| formula | symmetry | functional | remark | volume [Å³/atom] | lab value |
|---|---|---|---|---|---|
| B19 IrMo | No. 51 | DFT-LDA | - | 14.3 | volume 14.64 Å³/atom (diffraction) |
| Ag$_2$GeSSe$_2$ | No. 36 | r²SCAN | - | 24.4 | - |
| Mo$_2$S$_4$Te$_2$W | No. 156 | rev-vdW-DF2 | - | 20.8 | - |
| AgZnGaSe3 | Cm | MACE-MPA-0 (machine-learned potential) | - | 25.2 | - |
| barium scandium ruthenium oxide Ba2ScRuO6 | Fm-3m | GGA-PBEsol | not the ground state | 13.3 | - |
| Rh$_7$Al intermetallic | No. 225 | r²SCAN | - | 13.7 | - |
| PdSn3P4 | Fmm2 | r²SCAN | - | 24.1 | - |
| cobalt rhodium chloride CoRhCl$_6$ | No. 148 | r²SCAN | - | 20.2 | - |
| HgN$_3$O$_6$Tl | No. 146 | SevenNet-l3i5 (machine-learned potential) | - | 16.2 | - |
| PuCo$_2$ intermetallic | No. 227 | PET-OMat-S (machine-learned potential) | - | 13.6 | volume 14.55 Å³/atom (diffraction) |
| CoGeOS | No. 129 | rev-vdW-DF2 | - | 17.0 | - |
| Mg3Be2Se4Te | Imm2 | PET-OMAD-S (machine-learned potential) | - | 22.9 | - |